Calculated properties

DFT (r2SCAN) gives MoSrF<sub>6</sub> (space group Fm-3m) a largest local moment of 1.08 μB, a magnetisation μ<sub>0M</sub> of 0.00 T and an energy of the lowest non-ferromagnetic order relative to the ferromagnetic state of -1 meV per magnetic atom.

r2SCAN+rVV10 predicts that Rh<sub>5</sub>Y<sub>7</sub>Te<sub>8</sub> (space group Amm2) has a bulk modulus K of 69 GPa.

r2SCAN+U gives Fe<sub>2</sub>SiO<sub>4</sub> (space group Pnma) a cell volume per atom of 11.1 Å³/atom. Experimentally, it has a volume of 10.97 Å³/atom (293 K, diffraction).

DFT (r2SCAN) gives Co<sub>4</sub>LuB<sub>4</sub> (space group P4<sub>2</sub>/nmc) a largest local moment of 0.67 μB and an abs((N_↑ − N_↓)/(N_↑ + N_↓)) at E<sub>F</sub> of 40 %.

DFT (r2SCAN) gives Li<sub>2</sub>CsP (space group R-3m) a net spin moment of 0.00 Bohr magnetons per atom.

DFT (r2SCAN) predicts that ZrTlGeTe (space group P4/nmm) has a heat of formation of -0.66 eV atom⁻¹.

r2SCAN+U gives Co<sub>8</sub>K<sub>14</sub>O<sub>23</sub> (space group Cm) a heat of formation of -1.37 eV atom⁻¹.

DFT (r2SCAN) predicts that PtCa (space group P6<sub>3</sub>/mmc) has a net spin moment of 0.00 Bohr magnetons per atom.

r2SCAN+rVV10 predicts that Zn4Si2O7(OH)2·H2O (space group Imm2) has a net spin moment of 0.00 Bohr magnetons per atom.

DFT (r2SCAN) gives LiCo2Ge (space group Fm-3m) a bulk modulus K of 173 GPa.

r2SCANh gives Pa<sub>2</sub>BaO<sub>6</sub> (space group Pnma) a calculated minimum direct band gap of 4.39 eV, a ρ of 7.44 g/cc and a decomposition energy ΔE<sub>d</sub> (compound minus competing phases) of 37 meV/atom.

DFT-PBE gives MoNi8 (space group P-31m) a cell volume per atom of 11.3 Å³/atom.

r2SCAN+rVV10 gives SnI<sub>2</sub>F<sub>2</sub> (space group I4/mmm) a calculated E<sub>gap</sub> of 0.75 eV.

DFT (r2SCAN) gives OsVTa (space group I4mm) a cell volume per atom of 15.0 Å³/atom.

DFT (r2SCAN) gives Li2CO3 (space group P3121) an ε<sub>∞</sub> (r2SCAN) of 2.33.

DFT (r2SCAN) predicts that NaOH·2H<sub>2</sub>O (space group Pmm2) has a ρ of 1.64 g/cc, a decomposition energy ΔE<sub>d</sub> (compound minus competing phases) of 27 meV/atom and an atomization energy per atom of 3.54 eV atom⁻¹.